Compound, Symmetry, Functional, Formation energy [eV atom⁻¹], measured
CuAu-I Ga0.5Al0.5As, -, r²SCAN, -0.5, -
stannite-type Cu2FeGeSe4, -, r²SCAN, -0.3, -
cubic perovskite RbPbCl3, #221, r²SCAN, -1.7, -
Co2Ge2Si, #164, r²SCAN, -0.1, -
CsSrBr3, #127, HSE06, -2.2, -
Zr3Co4Sn, #229, r²SCAN, -0.3, -
Cr2CoNiAs4, #53, PBE, -0.2, -
CaMn2F6, Immm, r²SCAN, -3.3, -
Sc4(SO4)5(S2O3), P1, r²SCAN, -2.2, -
CsClO4, P21/m, r²SCAN+rVV10, -0.8, "CsClO4 (Pnma): formation enthalpy = -443.1 kJ/mol, or -0.7654 eV/atom (298.15 K, evaluated thermochemical table)"
Rb2WS4, #40, r²SCAN+rVV10, -1.1, -
Mo2ZnN, #187, r²SCAN, -0.2, -